First-principles data

Calculations on NiAl6 in R-3 with r2SCAN meta-GGA yield an a-axis lattice constant of 7.293 Å, a lattice constant c of 6.713 Å, a theoretical density of 3.553 g/cm3, an average nearest-neighbour interatomic distance of 2.662 Å and a shortest interatomic distance d_min of 2.652 Å.
Calculations on Hf3Mn2Pd in P4/mmm with r2SCAN meta-GGA yield an a-axis lattice constant of 3.196 Å, a lattice constant c of 9.601 Å, a theoretical density of 12.73 g/cm3, an average nearest-neighbour interatomic distance of 2.720 Å and a shortest interatomic distance d_min of 2.669 Å.
Calculations on indium replacing silicon (InSi) in Au2Si in Fm-3m (sublattice concentration 1/16) with r2SCAN meta-GGA yield an a-axis lattice constant of 6.019 Å, an average bond length at the dopant site (8 nearest neighbors) of 2.847 Å and a change in cell volume per atom of 1.538 %.
Measurements on Ti2GaC (P63/mmc) find a = 3.07, c = 13.52 Å (MAX phase). Calculations on Ti2GaC MAX phase with r2SCAN meta-GGA yield an a-axis lattice constant of 3.068 Å, a lattice constant c of 13.36 Å, a theoretical density of 5.412 g/cm3, an average nearest-neighbour interatomic distance of 2.286 Å and a shortest interatomic distance d_min of 2.107 Å.
Calculations on vanadium replacing niobium (site 1 of 2) in TaNb2WCo12 in P3m1 (sublattice concentration 1/6) with r2SCAN meta-GGA yield an a-axis lattice constant of 5.087 Å, a lattice constant c of 8.174 Å, an average bond length at the dopant site (12 nearest neighbors) of 2.516 Å and a change in cell volume per atom of -0.780 %.
Calculations on bismuth replacing tantalum (BiTa) in TiTaSn4 in I4/mcm (sublattice concentration 1/4) with r2SCAN meta-GGA yield an a-axis lattice constant of 6.990 Å, a lattice constant c of 11.48 Å, an average bond length at the dopant site (10 nearest neighbors) of 3.145 Å and a change in cell volume per atom of 3.644 %.
With r2SCAN meta-GGA, we obtain for oxygen replacing fluorine (O_F) (next to 1 V) in Cs2VF4 in I4/mmm (sublattice concentration 1/20) (remark: not the ground state) an a-axis lattice constant of 4.245 Å, a lattice constant c of 14.77 Å and a change in cell volume per atom of -0.557 %.
As measured, Ca3VN3 (Cmcm) has a = 8.544, b = 10.38, c = 5.064 Å (diffraction, on the paper's own axes). Calculations on Ca3VN3 in Cmcm with r2SCAN meta-GGA yield an a-axis lattice constant of 8.490 Å, a b-axis length of 10.33 Å and a lattice constant c of 5.053 Å.
Calculations on iron replacing copper (FeCu) in Pd2Cu in I4/mmm (sublattice concentration 1/9) with r2SCAN meta-GGA yield an a-axis lattice constant of 2.755 Å, a lattice constant c of 10.95 Å, an average bond length at the dopant site (12 nearest neighbors) of 2.659 Å and a change in cell volume per atom of 0.305 %.
Calculations on trirutile ZnTa2O6 with r2SCAN meta-GGA yield an a-axis lattice constant of 4.739 Å and a lattice constant c of 9.189 Å.
Calculations on Hg substituting for Tl (next to 2 At and 4 Br) in Tl4Br3At in Cmmm (1 in 16) with r2SCAN meta-GGA yield an a-axis lattice constant of 9.524 Å, a b-axis length of 13.64 Å, a lattice constant c of 4.811 Å, an average bond length at the dopant site (6 nearest neighbors) of 3.332 Å and a change in cell volume per atom of -1.142 %.
With GGA-PBEsol, we obtain for a film with its surfaces parallel to the (001) planes of Ti5O2 (film thickness ~8 Å) an a-axis lattice constant of 5.111 Å, a b-axis length of 12.91 Å, an average nearest-neighbour interatomic distance of 2.024 Å and a vertical height h between the lowest and highest atoms of 6.527 Å.